DFT results

| Compound | Space group | Method | Remark | Calculated band gap [eV] | measured |
|---|---|---|---|---|---|
| TiCs2TeSe2 | Cmcm, orthorhombic | HSEsol | - | 1.65 | - |
| ScCs3Cl6 | Fm-3m, cubic | DD-r2SCANH with spin-orbit coupling | - | 8.05 | - |
| CsPO3 | P2_12_12_1, orthorhombic | HSE06 | - | 7.30 | - |
| TaInS2 | P-6m2, hexagonal | PBE | - | 0.00 | - |
| Be3MgSiC3 | P2_1/m, monoclinic | r2SCAN | - | 2.00 | - |
| BiAgSeBr2 | Pnma, orthorhombic | HSE06+D3 | - | 2.02 | - |
| InLiS2 | P-4m2, tetragonal | r2SCAN | - | 2.36 | InLiS2 (Pna21): band gap = 3.57 eV (298 K) |
| Cu3Y3Sb4 | I-43d, cubic | HSE06 | - | 0.63 | - |
| FeOHCl | C2/m, monoclinic | r2SCAN+rVV10 | - | 1.08 | - |
| SrI2 | Pnma, orthorhombic | HSE06 | - | 4.78 | - |
| Er4Ra3O9 | R3, rhombohedral | HSE06 | 4f levels left out | 4.67 | - |
| BiPoF | R3m, rhombohedral | HSE06 | - | 1.33 | - |
| CrNa2O4 | Cmcm, orthorhombic | HSE06 | - | 4.28 | - |
| AlMgPTe | P3m1, trigonal | HSE06 | - | 1.74 | - |
| LaRh3B | Pm-3m | r2SCAN | - | 0.00 | band gap = 0 eV (a metal, no gap) |
| CoCuCsS2 | I-4m2, tetragonal | r2SCAN+rVV10 | - | 0.62 | - |
| CeRb2Cl6 | P-3m1, trigonal | DD-r2SCANH with spin-orbit coupling | - | 4.62 | - |
| Ag2YSi2 | I4/mmm, tetragonal | r2SCAN | - | 0.00 | - |
| monoclinic Y2O3 | C2/m | HSE06 | - | 5.61 | Y2O3 (bixbyite, Ia-3): band gap = 5.5 eV |
| FeB | I41/amd | LDA | - | 0.00 | FeB (Pnma): band gap = 0 eV (a metal, no gap) |
| GeF2 | P2_12_12_1, orthorhombic | HSE06 | - | 5.19 | - |
| Al2CoNiS4 | I-4, tetragonal | r2SCAN | - | 0.18 | - |
| B3SeS4 | P2_1/m, monoclinic | HSE06+D3 | - | 2.20 | - |
| ZnPb2TeO6 | R-3, rhombohedral | HSE06 | - | 2.82 | - |